Zr3In (Pm-3m): calculated and measured properties

Volume. Calculations give 21.65 Å³/atom with revTPSS, 22.01 Å³/atom with r2SCAN+rVV10, 22.35 Å³/atom with GGA-PBE and 22.26 Å³/atom with r²SCAN. Measurements give 22.18 Å³/atom (diffraction).